Simulation summary

KHS2O7 in P21/c, neutral K vacancy, K-rich by r2SCAN → E_f 6.8 eV
orthorhombic Cd2MgO3 in Cmc21 by r2SCAN → position of the hole polaron level relative to the valence band edge 0.50 eV, EST(h⁺) 0.098 eV
orthorhombic PdMgCa in Pnma by r2SCAN+rVV10 → density 4.28 g/cm³, E_hull (compound itself excluded from the hull) -22 meV per atom, atomization energy per atom 3.40 eV/atom, electronic density of states at the Fermi level N(EF) 0.40 per eV per atom
orthorhombic Ni4Ti3Si4 in Immm by r2SCAN → volume per atom 13 Å3/atom
(010)-oriented orthorhombic Ga5Rh6Fe surface in Cmmm by RPBE (remark: on (010), nearest to Rh) → Ea(H2(g) dissociative adsorption, RPBE) 0.15 eV
Y3AgN in Pm-3m by r2SCAN → density 5.87 g/cm³, atomization energy per atom 4.85 eV/atom, electronic density of states at the Fermi level N(EF) 0.642 per eV per atom
monoclinic MoGd2O6, neutral vacant molybdenum site by r2SCAN → total magnetic moment difference (cell with one vacancy minus perfect cell) 2 μB
BN in Fmm2 by r2SCAN+D4 (remark: without LO-TO splitting) → ω_max(Γ) 1375 1/cm; vs experiment: BN (hexagonal, AA' stacking, P63/mmc): highest zone-centre phonon = 1366 cm⁻¹ (Raman spectroscopy)
trirutile-type nickel tantalate by r2SCAN → density 8.45 g/cm³, E_hull (compound itself excluded from the hull) -32 meV per atom, atomization energy per atom 6.87 eV/atom
HoPdSn in Pnma by r2SCAN → density 9.96 g/cm³, E_hull (compound itself excluded from the hull) 11 meV per atom, electronic density of states at the Fermi level N(EF) 0.41 per eV per atom
FeGeSi30 in P1, interstitial Cd by the study of a defect (r2SCAN, against HSE06's band edges) → formation energy of the defect with the Fermi level at mid-gap, under growth conditions that favour it 2.50 eV, ΔEf of the interstitial (EF at mid-gap, μ of the pure element) 2.50 eV
monoclinic Fe7Li5O12 in C2 by r2SCAN+U → maximum magnetic moment on an individual atom 3.96 μB, volume magnetization μ0M 0.69 T, energy gain of the FM state over the most stable alternative spin configuration -61 meV per magnetic atom
hexagonal Ir3RuLu2 in P63/mmc by r2SCAN → density 16.54 g/cm³, E_hull (compound itself excluded from the hull) -6 meV per atom, atomization energy per atom 6.85 eV/atom, electronic density of states at the Fermi level N(EF) 0.79 per eV per atom
orthorhombic SnHf48Mg15N16 in Fmm2 by r2SCAN → formation energy per atom -0.8 eV/atom
monoclinic Ag24Sb7PS32 in Cm by r2SCANh → calculated band-gap energy 1.3 eV
Zr4SiN2 in Cmcm, (130) surface by r2SCAN → surface formation energy 1.6 J/m²
rhombohedral ZnY4Te3 in R-3m by r2SCAN+rVV10 → density 5.96 g/cm³, E_hull (compound itself excluded from the hull) 74 meV per atom, atomization energy per atom 4.56 eV/atom, electronic density of states at the Fermi level N(EF) 0.57 per eV per atom
MnCo2Ga8 in Cmmm by r2SCAN → density 6.81 g/cm³, E_hull (compound itself excluded from the hull) 38 meV per atom, atomization energy per atom 3.37 eV/atom, electronic density of states at the Fermi level N(EF) 0.34 per eV per atom
triclinic AuTi7C16O48 in P-1 by r2SCAN → G-modulus 24 GPa, elastic modulus (E) 57 GPa
tetragonal CdMgSe2 in P-4m2 by r2SCAN with spin-orbit coupling → CBM k-linear spin-splitting strength (r2SCAN+SOC) 0.02 eV Å, r2SCAN Rashba fraction of the CBM spin texture 0.00 %, valley splitting at the valence band maximum (r2SCAN) 0.000 meV
(110)-oriented cubic RuNbTa2 surface in Fm-3m by r2SCAN (remark: on (110), next to Nb and Ta) → r2SCAN dissociative adsorption energy of H2O (adjacent fragments) -2.68 eV
L12 Rh3V by r2SCAN → formation energy per atom -0.4 eV/atom
orthorhombic Ba4P3 in Pbam by r2SCAN+rVV10 → G-modulus 18 GPa, elastic modulus (E) 45 GPa
orthorhombic VMg2N3 in Cmc21 by r2SCAN, averaged at 300 K, over all directions → mean hole effective mass mh* 1.58 m₀